DFT results

## B2NP in Pmn21
r2SCAN meta-GGA results
average electron effective mass: 0.61 m₀

## BaCaZnAs2 in Cmc21
PET-OMat-S (machine-learned potential) results
Voigt–Reuss–Hill shear modulus: 26.59 GPa
Young's modulus (Voigt–Reuss–Hill average): 65.72 GPa
Poisson's ratio (Voigt–Reuss–Hill average): 0.236
vL (polycrystal): 4.017 km s⁻¹
S-wave velocity of the polycrystalline material: 2.362 km s⁻¹
Debye temperature from elastic wave velocities: 258.7 K

## half-Heusler AuScSn, at 8 gigapascals
mBJ results
computed Eg^dir: 1.521 eV

## LaNaSSe in R3m
r2SCAN meta-GGA results
wavenumber of the lowest-lying optical phonon at the Brillouin zone centre (negative if imaginary): 106.1 cm^-1
average κL at 300 K: 2.577 W m⁻¹ K⁻¹
in-plane (⊥ c) lattice thermal conductivity at 300 K: 3.312 W m⁻¹ K⁻¹
lattice thermal conductivity κL along c at 300 K: 1.107 W m⁻¹ K⁻¹
orientation-averaged phonon thermal conductivity at 300 K for isotopically pure material: 2.592 W m⁻¹ K⁻¹

## RaSe3Sr2 in P-3m1, biaxial ε∥ = -1%, (11-20) plane
PET-MAD-S 1.6 (machine-learned potential) results
average volume per atom: 33.3 Å3/atom

## monoclinic hafnium oxide in P21/c, at 4 gigapascals
HSE06 hybrid DFT results
average volume per atom: 11.1 Å3/atom
experiment: HfO2 (P21/c) at ambient pressure: volume = 11.53 Å³/atom (diffraction)

## InAsO4 in I41/a
HSE06 hybrid DFT results
computed Eg^dir: 3.529 eV

## GaAl2Sb3 in Imm2
PET-OMAD-S (machine-learned potential) results
remark: without LO-TO splitting
maximum zone-center phonon frequency (no LO-TO splitting): 313 cm^-1